Calculated properties

According to GGA-PBEsol, tetragonal CsKO (space group P4/nmm) has a volume of 27 Å³ per atom.
At the CAM-B3LYP level, rhombohedral IrRbS2 (space group R-3m) shows a calculated smallest direct gap of 5.438 eV.
At the GGA-PBEsol level, orthorhombic WO3 (tungsten trioxide) (space group Pbcm) (+1.5% uniaxial strain parallel to [100]) shows a lowest optical phonon at the zone centre (negative if imaginary) of -28.84 cm⁻¹.
According to HSE, tetragonal W2VZr (space group P4/mmm) (same cell size and shape as NbVW2) has a calculated band gap of 0.0 eV.
According to optB88-vdW, tetragonal Mg3BN3 (magnesium boron nitride) (space group P4/mmm) (+0.8% (001) biaxial strain) has an energy relative to the unstrained cell of 1.124 meV/atom and a mean in-plane stress, positive in tension of 1.985 GPa.
At the AM05 level, orthorhombic BiInS3 (space group Pnma) shows a mean electron mass of 0.40 electron masses.
At the GGA-PBEsol level, rhombohedral MoY3O6 (space group R-3) shows a lattice constant a of 9.429 Å, a lattice constant c of 10.78 Å, a density of 5.506 g/cm³ and a mean distance to the nearest neighbour of 2.147 Å.
At the GGA-PBEsol level, CaAg2 (space group Imma) shows a density of states within about 0.2 eV of the Fermi level of 0.374 states/eV per atom, a Drude plasma energy (mean over directions) of 5.165 eV and a resistivity times mean free path, ρλ (mean over directions) of 15.11 10⁻¹⁶ Ω m².
According to GGA-PBEsol, orthorhombic PtTa5 (space group Cmmm) has a lowest optical phonon at the zone centre (negative if imaginary) of 85.32 cm⁻¹.
According to r²SCAN, orthorhombic Be4S3O (space group Amm2) has a mean electron mass of 0.54 electron masses.
In the lab, unstrained PdSe2 (orthorhombic puckered pentagonal layered, Pbca) shows a highest zone-centre phonon of 271.5 cm⁻¹ (300 K, Raman). At the rVV10 level, monoclinic PdSe2 (palladium diselenide) (space group P21/c) (+2% (001) biaxial strain) (remark: without LO-TO splitting) shows a top optical phonon of 232 cm⁻¹.
According to GW (G0W0@HSE06), tetragonal KTaF6 (potassium hexafluorotantalate) (space group P42/mcm) has a calculated smallest direct gap of 11.69 eV.
According to PBEsol+SOC, orthorhombic Au5W (space group Cmmm) has a density of states within about 0.2 eV of the Fermi level of 0.848 states/eV per atom.
According to HSE, cubic CuFeHf2 (space group Fm-3m) has an energy of formation of 0.0 eV per atom.
According to GGA-PBEsol, tetragonal ordered Sr0.5Ca0.5Cl2 (space group P4/mmm) (superlattice with a 1 + 1 repeat) (remark: doubtful) has a mean electron mass of 0.70 electron masses.
According to r²SCAN, tetragonal GaPtCoTi (space group I-4m2) (pressure: 8 GPa) (remark: without LO-TO splitting) has a top optical phonon of 307 cm⁻¹.